[PBEsol] SnAg2RaSe4 in I222, #23, neutral Se-on-Sn antisite defect (Se_Sn), 32-atom cell, from the pure elements: formation energy = 2.22 eV
[r2SCAN] Cu3GeTe4 in I-42m, #121: a-axis lattice constant = 5.928 Å, unit-cell edge length c = 11.92 Å
[SevenNet-0 (machine-learned potential)] SnMgP in P4/nmm, #129: V/N = 27.0 Å^3/atom
[LDA] Tl2YLaS4 in P2/m, #10, As incorporated on the S sublattice (As_S) (next to 2 La, 3 Tl and 1 Y), 1 in 16 (remark: doubtful: the moment doesn't fit the electron count, so bands are partly filled on this k-mesh): net spin magnetization integrated over the cell = 0.565 μ_B, maximum site-projected spin moment = 0.223 μ_B
[HSE06] Ga2Al2Pd2Sc3 in Pm, #6: calculated bandgap = 0.00 eV
[LDA] Sc6SeS5 in C2/m: DOS within ~0.4 eV of EF = 0.524 states/eV per atom
[r2SCAN] In3Ti2Hf3 in P63/mcm, #193: DOS within ~0.4 eV of EF = 0.942 states/eV per atom
[LDA] AgCsF3 in I4/mcm, #140: heat of formation = -2.05 eV atom⁻¹
[HSE06] Pt5Ga3 in Pbam: V/N = 14.8 Å^3/atom [expt.: Pt5Ga3 (Cmmm): volume 14.74 Å³/atom (diffraction)]
[rev-vdW-DF2] BiSbSeTe2 in R-3m, #166, 2D sheet, 3 layers (remark: doubtful): valence band maximum below the vacuum level = 5.10 eV
[PBEsol] SrO2 in Pnma, #62: heat of formation = -1.98 eV atom⁻¹ [expt.: SrO2 (I4/mmm): formation enthalpy -2.188 eV/atom (298 K)]
[r2SCAN] Li5NBr2(010) in Immm, #71, 12.0 Å film: E_vac − E_CBM = 1.57 eV
[HSE12s] TaSi2C3(110) in Cmc21, #36, 14.8 Å film: calculated bandgap = 0.00 eV
[rVV10] ScSbSe3 in P21/m, sheet, 1 layer: E_vac − E_CBM = 4.74 eV
[optB88-vdW] Mo2TaCN2(11-20) in P-6m2, #187, 4.3 Å film (remark: doubtful: it includes the strain energy of another functional's geometry): surface formation energy = 3.19 J m-2
[TASK] Li2KSb in Pmmn, #59: calculated bandgap = 2.87 eV